DFT results

Task: estimate the DFT-PBE result for Ge₂STe (space group R3m) ((10-10) plane strained biaxially by +1%).
Answer: V/N 25.2 A^3/atom

Task: estimate the DFT (LDA) result for Ga₂NP (space group R3m) (-0.8% axial strain in the [0001] direction).
Answer: V/N 15.3 A^3/atom

Q: What does MACE-MPA-0 (machine-learned potential) give for C14 HfAl₂ (space group P6₃/mmc)?
A: The V/N is 17.4 A^3/atom.

Q: What does SevenNet-l3i5 (machine-learned potential) give for MgZnAl₄O₈ (space group F-43m) ((001) plane strained biaxially by +0.75%)?
A: The V/N is 9.8 A^3/atom.

Task: estimate the DFT-PBEsol result for B₄NPSb₂ (space group R3m) (at a pressure of 1 GPa).
Answer: V/N 13.3 A^3/atom

Task: estimate the DFT-PBEsol result for Mn₃Pt (space group P-4m2) ((001) plane strained biaxially by -1.5%).
Answer: V/N 12.4 A^3/atom
In the lab, unstrained Mn3Pt (Pm-3m) shows a volume of 14.08 Å³/atom (diffraction).

Task: estimate the PET-OMat-S (machine-learned potential) result for CoNi (space group R-3m).
Answer: V/N 10.8 A^3/atom

Q: What does GFN1-xTB (tight binding) give for Nb₇Mo (space group Pm-3)?
A: The V/N is 19.5 A^3/atom.

Q: What does rSCAN give for SnGeS₃Se (space group P1) ((001) plane strained biaxially by -1.5%)?
A: The V/N is 27.1 A^3/atom.

Task: estimate the DFT-PBEsol result for RuCoAl₂ (space group Fm-3m).
Answer: V/N 12.3 A^3/atom

Task: estimate the DFT-r2SCAN result for ReO3-type tungsten trioxide ((001) plane strained biaxially by +2.4%).
Answer: V/N 14.4 A^3/atom
Experimentally, unstrained WO3 (P21/c) has a volume of 13.24 Å³/atom (diffraction).

Task: estimate the Stillinger-Weber (force field) result for Cd₃SeTe₂ (space group Imm2).
Answer: V/N 31.8 A^3/atom

Q: What does DFT-PBE give for MnP-type palladium monogermanide (-2.25% axial strain in the [001] direction)?
A: The V/N is 16.5 A^3/atom.
Experiment gives unstrained PdGe (Pnma) a volume of 15.75 Å³/atom (diffraction).

Task: estimate the PET-OMat-S (machine-learned potential) result for α-cristobalite silica (space group P4₁2₁2) (+2% axial strain in the [110] direction).
Answer: V/N 15.7 A^3/atom
Experimentally, unstrained SiO2 (P41212) has a volume of 14.40 Å³/atom (338 K, diffraction).

Task: estimate the MACE-MPA-0 (machine-learned potential) result for SbPbO₂ (space group P6₃/mmc).
Answer: V/N 19.1 A^3/atom

Q: What does SevenNet-0 (machine-learned potential) give for hexagonal close-packed titanium?
A: The V/N is 17.4 A^3/atom.
Experimentally, it has a volume of 17.66 Å³/atom (diffraction).

Q: What does DFT-PBEsol give for Cd₃ZnSe₄ (space group Pm)?
A: The V/N is 26.6 A^3/atom.

Task: estimate the DFT-PBEsol result for WSnS₄ (space group Imma) (-0.5% axial strain in the [010] direction).
Answer: V/N 22.3 A^3/atom

Q: What does DFT-PBEsol give for InGaN₂ (space group P3m1) (P3m1-type order, 12% pairs of dissimilar atoms)?
A: The V/N is 13.4 A^3/atom.

Q: What does GFN1-xTB (tight binding) give for AlB₆As₇ (space group Fmm2)?
A: The V/N is 17.8 A^3/atom.

Q: What does DFT-PBEsol give for InGa₂N₃ (space group Cm) ((001) plane strained biaxially by -1%)?
A: The V/N is 12.5 A^3/atom.

Q: What does DFT-PBE give for Pb₂HfSnO₆ (space group Pmm2) ((010) plane strained biaxially by -2%)?
A: The V/N is 14.1 A^3/atom.

Task: estimate the DFT (LDA) result for Tl₂ClBr (space group P4/mmm).
Answer: V/N 31.6 A^3/atom

Q: What does DFT-PBE give for GeSi2O6 (space group C2)?
A: The V/N is 13.7 A^3/atom.

Q: What does DFT-PBE give for CaMgB₈ (space group Pmn2₁)?
A: The V/N is 9.4 A^3/atom.

Q: What does DFT-PBEsol give for Zr5Al2C3 (space group R-3m) (+0.8% biaxial strain in the (11-20) plane)?
A: The V/N is 16.4 A^3/atom.

Task: estimate the MACE-MPA-0+D3(BJ) (machine-learned potential) result for In₇AlN₈ (space group Cm).
Answer: V/N 15.0 A^3/atom

Task: estimate the GFN1-xTB (tight binding) result for GaAl₃As₃Sb (space group R3m).
Answer: V/N 23.2 A^3/atom

Q: What does MACE-MPA-0 (machine-learned potential) give for GeSb₂Se₂Te₂ (space group Imm2)?
A: The V/N is 30.5 A^3/atom.

Task: estimate the SCAN result for AgAu₂Sn (space group F-43m).
Answer: V/N 18.7 A^3/atom

Task: estimate the PET-OMat-S (machine-learned potential) result for BAlAsSb (space group R3m).
Answer: V/N 21.2 A^3/atom

Task: estimate the DFT-r2SCAN result for Rb₂SnF₆ (rubidium hexafluorostannate) (space group Fm-3m).
Answer: V/N 18.3 A^3/atom